Computed values

Task: estimate the hybrid DFT (HSE06) result for Al2SiCN2 (Imm2).
Answer: calculated band gap 3.25 eV

Q: What does DFT (r2SCAN) give for CaZn7O8 (P3m1)?
A: The energy of formation is -1.79 eV/atom.

Task: estimate the linear response in r2SCAN result for Pt2PbBi (P-6m2).
Answer: electron-phonon coupling λ in r2SCAN 0.51

Task: estimate the HSE06+D3 result for AlPS4 (P222).
Answer: net moment 0.00 μB/atom

Task: estimate the r2SCAN+rVV10 result for Cs2ThBr6 (P-3m1).
Answer: net moment 0.00 μB/atom

Task: estimate the r2SCAN+rVV10 result for Ac2O2Te (I4/mmm).
Answer: density 8.38 g/cm³, energy above competing phases -244 meV/atom and cohesive energy 6.50 eV/atom

Task: estimate the DFT (r2SCAN) result for CaTa2(BO3)4 (P-1).
Answer: volume 11.6 Å³/atom

Q: What does r2SCAN+rVV10 give for ScI3Cl2 (C2/m)?
A: The energy of formation is -1.37 eV/atom.

Q: What does DD-RSH-CAM with spin-orbit coupling give for BaSn2S3 (Cm)?
A: The calculated band gap is 1.09 eV.

Task: estimate the an optimally tuned hybrid with spin-orbit coupling result for Cs3Bi2Cl9 (P-3m1).
Answer: calculated band gap 3.87 eV
As measured, Cs3Bi2Cl9 (Pnma) has an optical gap of 3.28 eV (spectroscopic ellipsometry).

Task: estimate the PBEsol, quasi-harmonic to first order result for NdRe2Si2 (Imma).
Answer: mean linear thermal expansion from 300 to 1000 K by PBEsol 6.9 10⁻⁶/K, mean linear thermal expansion at 300 K by PBEsol 6.4 10⁻⁶/K and mean Grüneisen parameter at 300 K by PBEsol 1.34

Task: estimate the r2SCAN+D4 result for Hg2BrF3 (P3m1).
Answer: volume 18.4 Å³/atom